trigonal GaYN<sub>2</sub> (P3m1, no. 156), -0.75% biaxial strain in the (11-20) plane by LDA => strain-induced change in total energy 1.015 meV per atom, ⟨σ<sub>∥</sub>⟩ (tension positive) -1.432 GPa
rhombohedral AgMg (R-3m, no. 166) by PW91 => calculated E<sub>gap</sub> 0.00 eV; vs observed: AgMg (Pm-3m): band gap = 0 eV (metallic, no gap)
cubic Laves phase yttrium dialuminide by PBEsol => ρ(300 K) 35.8 μΩ-cm
trigonal AlY<sub>2</sub>N<sub>3</sub> (P-3m1, no. 164) by GW (G0W0 from PBE) => calculated E<sub>gap</sub> 1.04 eV
cubic perovskite cesium cadmium tribromide (Pm-3m, no. 221) by LDA (VWN) => effective mass of electrons 0.13 m₀
cubic AlCu<sub>2</sub>Ti (Fm-3m, no. 225) by LDA => incompressibility 164 GPa
layered RhLiO<sub>2</sub>, -3% biaxial strain in the (0001) plane by PBEsol => relative change in the (0001) interplanar spacing 2.950 %
trigonal ordered Sc<sub>0.5</sub>Al<sub>0.5</sub>N (P3m1, no. 156) by PBEsol => crystal density 3.382 g cm⁻³, avg. NN distance r<sub>NN</sub> 1.952 Å, lattice parameter a 3.305 Å, lattice parameter c 10.38 Å, avg. NN distance at the Al site (4 neighbors) 1.950 Å
B2 ScCu (Pm-3m) by PET-OMAD-S (machine-learned potential) (remark: without LO-TO splitting) => highest-frequency Γ mode without LO–TO splitting 195 cm-1
K2MgI4 (I4/mmm) by PBE (remark: without LO-TO splitting) => highest-frequency Γ mode without LO–TO splitting 183 cm-1
CaF2 (Fm-3m) by PBE+D3 => cell volume per atom 13.9 Å3/atom; vs observed: volume = 13.50 Å³/atom (100 K, diffraction)
Mo3Ir (P-6m2) by r2SCAN => cell volume per atom 15.4 Å3/atom